First-principles data

With HISS, we obtain for IrAl₃ (P2/c) a calculated band gap of 0.00 eV.

Calculations on wurtzite magnesium selenide (-4.5% (101̄0) biaxial strain) with r²SCAN (remark: without LO-TO splitting) yield a top optical phonon of 306 cm-1.

Calculations on SrPtTe (I4₁md) with GGA-PBEsol yield a bulk modulus of 73 GPa.

Calculations on Na2ScSbSe4 (P2/m) with revTPSS (remark: doubtful: it includes the strain energy of another functional's geometry) yield an energy of formation of -1.18 eV/atom.

Calculations on Mo₂Pt₂Se₇Te (P3m1) with r2SCAN+rVV10 (remark: doubtful: a missing or small moment may come from starting with too little spin, or none) yield a lowest optical phonon at the zone centre (negative if imaginary) of 13.10 cm⁻¹.

Calculations on MoNbAl₆ (C2/m) with r²SCAN yield a density of 4.741 g/cm³, a mean distance to the nearest neighbour of 2.685 Å, a lattice constant a of 9.227 Å, a lattice constant b of 3.888 Å, a lattice constant c of 7.493 Å and a β of the conventional cell of 114.0 °.

Calculations on TaTiMo2P4 (Amm2) with PET-OMat-S (machine-learned potential) yield a lowest optical phonon at the zone centre (negative if imaginary) of 131.4 cm⁻¹.

Experiment gives SrSi2 (P4132) a hole mass of 0.154 m_e (single crystal, Shubnikov-de Haas). Calculations on strontium disilicide (Pnma) with r²SCAN yield a hole mass (harmonic mean over directions) of 0.352 m_e and a highest zone-centre vibration of the computed cell of 508.2 cm⁻¹.

Calculations on MgY₂SnN₄ (I4̄2m) with HSE yield a lowest optical phonon at the zone centre (negative if imaginary) of 168.5 cm⁻¹.

With DFT-LDA, we obtain for TaVPt₆ (Cmmm) a density of states within about 0.2 eV of the Fermi level of 0.667 states/eV per atom, a spin polarisation near the Fermi level of 4.47 % and a largest spin moment on one atom of 0.215 μB.

Calculations on CuAuIn₂ (P4/mmm) (at 10 GPa) with r²SCAN yield a calculated band gap of 0.00 eV.

With DD-RSH-CAM+SOC, we obtain for RbZn2BO3Cl2 (R32) (at 1.5 GPa) a calculated smallest direct gap of 8.645 eV.

With revTPSS, we obtain for ZrSiC₂ (P3m1) (at 7.5 GPa) a volume of 12.7 Å³/atom.

Calculations on Ca2CdZnTe4 (I-4) with r²SCAN yield a mean electron mass of 0.27 m_e.

Calculations on MoPd₃ (R3̄m) (sheared by +4.5% between the [11̄00] and [112̄0] axes) with SevenNet-l3i5 (machine-learned potential) yield an energy relative to the unstrained cell of 5.882 meV/atom and a shear stress of 2.733 GPa.

With r²SCAN, we obtain for Li2MgCdBiSb (Pmm2) a volume of 25.5 Å³/atom.

With GGA-PBEsol, we obtain for In2ZnSnN4 (Pm) a volume of 14.5 Å³/atom.

With GGA-PBEsol, we obtain for Cu₂AlGaSe₂Te₂ (C2) a longitudinal speed of sound in a polycrystal of 4.259 km/s, a transverse speed of sound in a polycrystal of 2.237 km/s and an elastic Debye temperature of 258.1 K.

With r²SCAN, we obtain for MoZrTa₂Si₂ (Fmm2) a density of 10.24 g/cm³, a mean distance to the nearest neighbour of 2.611 Å, a lattice constant a of 5.089 Å, a lattice constant b of 8.814 Å, a lattice constant c of 8.748 Å and a mean distance from the Mo site to its 15 nearest neighbours of 3.036 Å.

With r²SCAN, we obtain for bismuth metasilicate (Cmc2₁) ([100] axis strained by -3%, remaining dimensions unchanged) a lowest optical phonon at the zone centre (negative if imaginary) of 60.42 cm⁻¹, a mean electronic relative permittivity of 4.635 and a long-wavelength refractive index (mean over directions) of 2.153.

With HSE, we obtain for Ru4PtAl5 (P4/mmm) a bulk modulus of 220 GPa.

With r2SCAN+D3(BJ)-ATM, we obtain for SrCaSc₄O₈ (F4̄3m) a lowest optical phonon at the zone centre (negative if imaginary) of 156.8 cm⁻¹, a mean electronic relative permittivity of 3.807, a long-wavelength refractive index (mean over directions) of 1.951 and a birefringence (extraordinary less ordinary index) of 0.000.

With AM05, we obtain for L12 Pt3In (Pm-3m) (remark: without LO-TO splitting) a top optical phonon of 189 cm-1.

Calculations on Cs2Ca2AsBi (P4mm) with r²SCAN (remark: without LO-TO splitting) yield a top optical phonon of 199 cm-1.